Computed values

Compound & Space group & System & lab value & Method & Remark & Result \\
\hline
yttrium aluminum indium nitride YAl$_2$InN$_4$ & Cmmm & - & - & PET-OMat-S (machine-learned potential) & doubtful: the cell and its end members may not have kept one structure & energy of mixing ΔE$_{mix}$ (reference states: YAl$_3$N$_4$ and YIn$_3$N$_4$, both in space group Cmmm) 194.6 meV atom⁻¹ \\
(010) α-V$_2$O$_5$ surface & - & 11.5-Å-thick slab & bulk V2O5 (Pmmn): smallest direct gap = 2.3 eV (powder, diffuse reflectance) & hybrid DFT (HSE06) & - & calculated min. direct gap 3.058 eV \\